{"compound": "GaP", "space_group": "Pa-3", "expt.": "GaP (F-43m): band gap = 2.25 eV (p-type)", "method": "r²SCANh", "computed electronic band gap [eV]": 0.98}
{"compound": "orthorhombic CaZn2O3", "space_group": "Immm, no. 71", "system": "at 10 gigapascals", "method": "AK13", "computed electronic band gap [eV]": 2.42}
{"compound": "Sc3TaSn2", "space_group": "P-3m1", "method": "WC", "computed electronic band gap [eV]": 0.00}
{"compound": "Pt2NiAg3", "space_group": "C2/m", "method": "rVV10", "computed electronic band gap [eV]": 0.00}
{"compound": "tetragonal SrZrSb", "space_group": "I4/mmm, no. 139", "method": "HSE06", "computed electronic band gap [eV]": 0.00}
{"compound": "Cr5Fe3", "space_group": "Cmmm", "method": "r2SCAN", "remark": "doubtful", "computed electronic band gap [eV]": 0.00}
{"compound": "rhombohedral CB4Cl6O", "space_group": "R3m, no. 160", "system": "under +1.5% shear between [11-20] and [0001]", "method": "CAM-B3LYP", "computed electronic band gap [eV]": 8.54}
{"compound": "rhombohedral MgAlInGeO6", "space_group": "R3, no. 146", "system": "same cell size and shape as MgAlInSnO6", "method": "HSE06", "computed electronic band gap [eV]": 4.18}
{"compound": "monoclinic K2AuCuSe2", "space_group": "C2/m, no. 12", "system": "-1.5% equibiaxial strain in (010)", "method": "PBEsol", "computed electronic band gap [eV]": 1.19}
{"compound": "Au7AgCuSn3", "space_group": "Imm2", "system": "+2.4% uniaxial strain along [010]", "method": "HSE06", "computed electronic band gap [eV]": 0.00}
{"compound": "monoclinic W4CoAl3", "space_group": "Cm, no. 8", "method": "PBEsol+DMFT", "computed electronic band gap [eV]": 0.00}
{"compound": "cubic BiNiO3 (bismuth nickel oxide)", "space_group": "Pm-3m, no. 221", "expt.": "BiNiO3 (triclinic distorted perovskite, P-1): band gap = 1.1 eV (powder, soft X-ray emission and absorption)", "method": "PBEsol+DMFT", "computed electronic band gap [eV]": 0.00}